potassium tin hydride (K2SnH6) (P-3m1, #164) by rMS-RPBEl → volume per atom 16.4 Å^3/atom
TiZr2S2Se4 (C2/m) by r²SCAN+D3(BJ) → volume per atom 23.4 Å^3/atom
HfVTa4Nb4 intermetallic (P-1, #2) by HISS → volume per atom 18.0 Å^3/atom
LaYGeMoO8 (I-4, #82) by MACE-MPA-0 (machine-learned potential) → volume per atom 13.1 Å^3/atom
Ti4ZnInN2 (P-6m2), -2% uniaxial strain along [1-100] by hybrid DFT (HSE06) → volume per atom 13.4 Å^3/atom
Al2O3 (R-3) by LAK → volume per atom 9.0 Å^3/atom; vs lab value: Al2O3 (R-3c): volume = 8.53 Å³/atom (diffraction)
silver zinc indium selenide (AgZnInSe3) (Cm, #8) by DFT (PBEsol) → volume per atom 25.6 Å^3/atom
iron monoaluminide (Imma, #74), at 2 gigapascals by PET-OMat-S (machine-learned potential) (remark: doubtful: it relaxed to a cell whose proportions differ from the given one's by over 8%) → volume per atom 12.3 Å^3/atom; vs lab value: FeAl (Pm-3m) at ambient pressure: volume = 12.32 Å³/atom (diffraction)
Ta8Si3C (P422, #89) by hybrid DFT (HSE06) → volume per atom 15.2 Å^3/atom
ZrWN (P31m) by DFT (PBEsol) → volume per atom 13.5 Å^3/atom
tungsten tantalum nitride (W4TaN5) (P-6m2, #187) by WC → volume per atom 10.2 Å^3/atom
ordered ZnSe0.8Te0.2 (I-4m2, #119), (100) in-plane biaxial strain of -2% by PET-OMAD-S+D3(BJ) (machine-learned potential) → volume per atom 22.2 Å^3/atom
Zr2N2Te (P63/mmc, #194) by r²SCAN-L → volume per atom 16.8 Å^3/atom
ordered Rb0.5Na0.5ZnP (P-3m1, #164) by PET-OMat-S (machine-learned potential) → volume per atom 23.7 Å^3/atom
dihafnium nitride (R-3m, #166) by r²SCAN+SOC → volume per atom 15.5 Å^3/atom
Ca3Mg2Cu2As4 (P-3m1) by PBE0 → volume per atom 21.4 Å^3/atom